Computed values

- PbCdS₂ in P4/mmm: MACE-MPA-0 (machine-learned potential) bulk modulus K 54 GPa
- Ta₄C₃Si in P6₃/mmc: PET-MAD-S 1.6 (machine-learned potential) bulk modulus K 218 GPa
- Ga3As2Sb in I-4m2: DFT-LDA bulk modulus K 66 GPa
- ordered CuGa₀.₅Al₀.₅O₂ in P3̄m1, on the lattice of Cu2InAlO4: SevenNet-0 (machine-learned potential) bulk modulus K 104 GPa
- TiGeO₄ in Cmmm, at 5 GPa: rigid-ion Morse (force field) bulk modulus K 277 GPa
- Nb₃CN₂ in P3̄m1: MACE-MPA-0 (machine-learned potential) bulk modulus K 325 GPa
- alpha-quartz silicon(IV) oxide in P3₂21: DFT (PBE) bulk modulus K 31 GPa; vs measured: bulk modulus 37 GPa (α-quartz)
- SnPbGa₂P₂As₂ in Cm: PET-MAD-S 1.6 (machine-learned potential) bulk modulus K 61 GPa
- ordered In₀.₂₅Ga₀.₇₅Se₀.₅S₀.₅ in P3m1: PET-OMAD-S+D3(BJ) (machine-learned potential) bulk modulus K 39 GPa
- ZrSiC₂ in P6₃mc: DFT (PBEsol) bulk modulus K 166 GPa
- PtAgCuAl in Pmmm: EAM (force field) (remark: doubtful: it relaxed to a cell whose proportions differ from the given one's by over 8%) bulk modulus K 142 GPa
- ordered Sn₀.₆₂₅Ge₀.₁₂₅Si₀.₂₅ in Cm: GFN1-xTB (tight binding) bulk modulus K 59 GPa
- trigonal Te in P3121: optB88-vdW bulk modulus K 27 GPa; vs measured: bulk modulus 22 GPa (trigonal)
- GaAl₆BAs₈ in P4̄2m: PET-OMAD-S (machine-learned potential) bulk modulus K 72 GPa
- PtCu3 in Pm-3m: PET-OMAD-S (machine-learned potential) bulk modulus K 185 GPa
- MgTiO3 in Pm-3m: DFT (PBE) bulk modulus K 180 GPa; vs measured: MgTiO3 (R-3): bulk modulus 161 GPa (single crystal, high-pressure single-crystal X-ray diffraction)
- ordered Zn₂Ge₀.₅Si₀.₅O₄ in I4̄: SevenNet-l3i5+D3(BJ) (machine-learned potential) bulk modulus K 125 GPa
- Y₂Sc₂AlN₅ in C2/m: PET-OMAD-S (machine-learned potential) bulk modulus K 176 GPa
- WC-type tantalum(IV) carbide: revPBE bulk modulus K 289 GPa; vs measured: TaC (Fm-3m): bulk modulus 330 GPa
- ordered Ge₀.₁Si₀.₉ in R3m: Tersoff (force field) bulk modulus K 95 GPa
- B20 nickel monosilicide: DFT (PBEsol) bulk modulus K 201 GPa; vs measured: bulk modulus 161 GPa (powder, diamond anvil cell XRD at room temperature)
- TaNb2C3 in I4/mmm: SevenNet-l3i5 (machine-learned potential) bulk modulus K 307 GPa
- Al₃PAs₂ in P3m1: PET-OMat-S (machine-learned potential) bulk modulus K 72 GPa
- Sc₃GaC in Pm3̄m: PET-OMat-S (machine-learned potential) bulk modulus K 98 GPa
- ordered Mg₁.₅Cd₀.₅CoTe₃ in Pm: SevenNet-l3i5 (machine-learned potential) bulk modulus K 34 GPa
- HT-lithium cobalt dioxide: r2SCAN meta-GGA bulk modulus K 164 GPa; vs measured: bulk modulus 149.2 GPa
- IrCoNiSi6 in I4mm: PET-OMat-S (machine-learned potential) bulk modulus K 155 GPa
- Ni₃Cu₄ in I4/mmm: EAM (force field) bulk modulus K 155 GPa
- Sn₅C₃ in P4̄3m: DFT (PBEsol) bulk modulus K 90 GPa
- polar orthorhombic zirconium(IV) oxide: SevenNet-l3i5 (machine-learned potential) bulk modulus K 192 GPa; vs measured: ZrO2 (ZrO2 type, 7-coordinated, P21/c): bulk modulus 210 GPa
- Ta₂NbSi₆ in C222: PET-OMat-S (machine-learned potential) bulk modulus K 178 GPa
- ordered LiTa₀.₅Nb₀.₅O₃ in R3̄: DFT (PBE) bulk modulus K 143 GPa